crystal & space group & case & theory & remark & result & measured \\
\hline
Cu2GeMgSe4 & I-42m & uniaxially strained by +1.5% along [001] & revPBE0 & - & theoretical electronic band gap 1.88 eV & - \\
CrGa2Te4 & P-3m1 & - & r²SCAN & doubtful: it includes the strain energy of another functional's geometry & E_form -0.40 eV/atom & - \\
CdHgMgSe3 & Cm & - & rev-vdW-DF2 & - & theoretical minimum direct energy gap 0.513 eV & - \\
Sc4Mo2AsTe & Cmmm & - & GGA-PBEsol & - & density ρ 5.894 g/cm^3; mean nearest-neighbour (NN) spacing 2.745 Å; unit cell dimension a 9.706 Å; b 11.26 Å; unit-cell edge length c 2.960 Å; average of the 6 shortest interatomic distances from the Mo site 2.838 Å & - \\
YZr2Rh2Pt & I4/mmm & - & GGA-PBEsol & doubtful: the cell and its end members may not have kept one structure & energy relative to the composition-weighted average of YZr2Rh3 and YZr2Pt3 in their P4/mmm forms -2.267 meV atom⁻¹ & - \\
zincblende MgSe & - & (001) in-plane biaxial strain of +3%, no out-of-plane cell relaxation & GGA-PBEsol & without LO-TO splitting & highest Γ-point phonon frequency 247 cm⁻¹ & - \\
Al4SiC4 & P63mc & - & DFT-LDA & - & volume per atom 10.8 Å³/atom & volume 11.20 Å³/atom (298 K, diffraction) \\
IrNiSr2 & R3m & - & rVV10 & without LO-TO splitting & highest Γ-point phonon frequency 197 cm⁻¹ & - \\